ThTe₂I₂ (C2/m, no. 12) by hybrid DFT (HSE06) => theoretical band gap 1.5 eV
PtIn₂ (Fm-3m, no. 225), (111) facet, 7.5 Å film by SevenNet-l3i5 (machine-learned potential) => surface energy 0.6 J/m2
ordered Cs₀.₅K₀.₅F (P4/mmm, no. 123), neutral F vacancy defect (Vac_F) (next to 4 Cs and 2 K), 32-atom cell by DFT (PBEsol) => mean outward shift of the defect site's first shell of neighbours 0.088 Å, largest shift of a host atom 0.207 Å
orthorhombic MoB by DFT (r2SCAN) => lattice constant a 3.150 Å, lattice constant b 8.505 Å, lattice constant c 3.084 Å, density 8.580 g/cm³, mean distance to the nearest neighbour 2.083 Å, shortest distance between two atoms 1.847 Å [lab value: a = 3.142, b = 8.496, c = 3.072 Å (on the paper's own axes), density 8.4 g/cm³ (β)]